We ran revTPSS on a neutral vacant Te site (3-fold site) in a sheet of GeSb2Se2Te2 (28 atoms per supercell) (remark: doubtful) and found that its ionization energy is 4.72 eV.
We ran PBE+D3 on the (001) surface of rock-salt MgTe (thickness t = 9.0 Å) and found that its ionization energy is 5.03 eV.
When the (110) surface of rutile (TiO2) (thickness t = 9.7 Å) is calculated with DFT (PBEsol), the ionization energy is 7.43 eV. In the lab, it shows an ionisation energy of 7.67 eV (single crystal, (110) face, UPS work function plus XPS valence-band edge).
When the (11-20) surface of w-BN (P63mc) (3.8 Å film) is calculated with DFT (PBEsol), the ionization energy is 6.26 eV.
When a free-standing 2D crystal of ordered Sn0.5Ge0.5Se (#26) (layer number N = 1) is calculated with DFT (PBE) (remark: doubtful), the ionization energy is 4.83 eV.
When the (11-20) surface of Zn3STe2 (#156) (thickness t = 4.1 Å) is calculated with rSCAN, the ionization energy is 5.87 eV.
We ran PBEsol0 on the (100) surface of tetragonal ZrOS (P4/nmm) (9.0 Å film) and found that its ionization energy is 6.99 eV.
We ran HSEsol on the (001) surface of galena (PbS) (thickness t = 15.0 Å) and found that its ionization energy is 4.78 eV. In the lab, PbS (Fm-3m) shows an ionisation energy of 5 eV (photoemission threshold).
When a free-standing 2D crystal of CdI2-type NiO2 (3-layer stack) is calculated with HSE03, the ionization energy is 9.36 eV.
When the (001) surface of clinopyroxene MgGeO3 (#15) (thickness t = 5.1 Å) is calculated with DFT (PBE), the ionization energy is 6.36 eV.
When the (100) surface of α-cristobalite GeO2 (P41212) (5.0 Å film) is calculated with DFT (PBEsol), the ionization energy is 8.47 eV.
We ran HSE06@PBE on the (100) surface of ordered Mg0.5Zn0.5F2 (#65) (thickness t = 13.4 Å) and found that its ionization energy is 10.85 eV.
We ran r2SCAN+rVV10 on a (001) film of SiO2 (about 7 Å thick, with Se for the outermost O) and found that its ionization energy is 6.75 eV.
We ran rev-vdW-DF2 on a free-standing 2D crystal of InGaSSe (#160) (2-layer stack) (remark: doubtful) and found that its ionization energy is 5.85 eV.
When a free-standing 2D crystal of α-GaGeTe (2-layer stack) is calculated with DFT-LDA, the ionization energy is 4.90 eV.
We ran r2SCAN+D3(BJ) on a free-standing 2D crystal of β-GaS (4-layer stack) and found that its ionization energy is 6.00 eV. Measurements on GaS (P63/mmc) find an ionisation energy of 6.5 eV (ultraviolet photoemission in ultrahigh vacuum).
When the (110) surface of Pb3Se2Te (#139) (thickness t = 12.5 Å) is calculated with DFT (PBEsol), the ionization energy is 4.45 eV.
We ran HSE06@PBE on the (100) surface of BaCdPF (#129) (thickness t = 8.6 Å) and found that its ionization energy is 4.11 eV.
We ran rSCAN on the (111) surface of antifluorite K2Te (thickness t = 4.8 Å) and found that its ionization energy is 3.58 eV.
We ran HSE06 hybrid DFT on the (11-20) surface of ordered Li2S0.5Se0.5 (#166) (thickness t = 4.2 Å) and found that its ionization energy is 5.84 eV.
We ran PW91 on the (110) surface of GaSb-I (thickness t = 13.2 Å) and found that its ionization energy is 4.40 eV. In the lab, it shows an ionisation energy of 4.76 eV (single crystal, (110) face, photoelectric threshold).
We ran DFT (PBEsol) on the (11-20) surface of In2PSb (R3m) (6.6 Å film) and found that its ionization energy is 4.86 eV.
When the (001) surface of pyrite-type SnO2 (thickness t = 10.2 Å) is calculated with HSE03, the ionization energy is 8.24 eV. Experiment gives SnO2 (P42/mnm) an ionisation energy of 8.6 eV.
When a sheet of HfTiSe4 is calculated with r2SCAN meta-GGA, the ionization energy is 5.56 eV.
When the (11-20) surface of ordered Cs0.5K0.5Br (#164) (thickness t = 7.1 Å) is calculated with vdW-DF2, the ionization energy is 5.34 eV.
When the (11-20) surface of GaAl2Sb3 (#156) (thickness t = 8.8 Å) is calculated with DFT-LDA, the ionization energy is 4.83 eV.
We ran r2SCAN meta-GGA on a free-standing 2D crystal of AlOCl (#59) (3-layer stack) and found that its ionization energy is 8.24 eV.
When the (010) surface of orthorhombic BaF2 (Pnma) (8.2 Å film) is calculated with DFT (PBE), the ionization energy is 6.86 eV.
When the (10-10) surface of wurtzite ZnO (#186) (thickness t = 5.6 Å) is calculated with PBE+U, the ionization energy is 6.26 eV. As measured, the (10-10) surface of ZnO (P63mc) has an ionisation energy of 7.82 eV ((10-10) face).
We ran DFT (PBE) on a (100) film of SnSiO4 (about 9 Å thick (on the ordered crystal's own axes), with Se for the outermost O) and found that its ionization energy is 5.15 eV.
When a free-standing 2D crystal of Sb2SSeTe (#160) (3-layer stack) is calculated with DFT-LDA (remark: doubtful), the ionization energy is 5.71 eV.
We ran AM05 on the (110) surface of Ba2PtH6 (Cmce) (8.2 Å film) and found that its ionization energy is 3.49 eV.